monoclinic HfSi₃Se₈ (No. 12) was studied in SevenNet-l3i5 (machine-learned potential), where its mean atomic volume equals 22.7 Å3/atom.
cubic Rh₂MnGa (No. 225) was studied in PBEsol, where its mean atomic volume equals 13.4 Å3/atom.
Within GFN1-xTB (tight binding), rhombohedral Bi₂Te₃ (uniaxially strained by +1.6% along [0001]) is found to have a mean atomic volume of 30.3 Å3/atom. Measurements on unstrained Bi2Te3 (R-3m) find a volume of 33.87 Å³/atom (diffraction).
tetragonal TiPt₂Al₅ (No. 139) was studied in EAM (force field) (remark: doubtful: it relaxed to a cell whose proportions differ from the given one's by over 8%), where its mean atomic volume equals 15.9 Å3/atom.
rhombohedral CuGaSi₂O₆ (No. 146) was studied in PET-OMat-S (machine-learned potential), where its mean atomic volume equals 9.3 Å3/atom.
Y2AuPd3 (P4mm) (+1% uniaxial strain along [100]) was studied in PET-OMat-S (machine-learned potential), where its mean atomic volume equals 19.9 Å3/atom.
Within PBEsol, tetragonal PrCoSi (No. 129) is found to have a mean atomic volume of 17.5 Å3/atom.
Within vdW-DF-cx, trigonal K₂GeF₆ ((0001) biaxial strain, ε = -1.2%) is found to have a mean atomic volume of 14.4 Å3/atom. Experiment gives unstrained K2GeF6 (P-3m1) a volume of 14.13 Å³/atom (diffraction).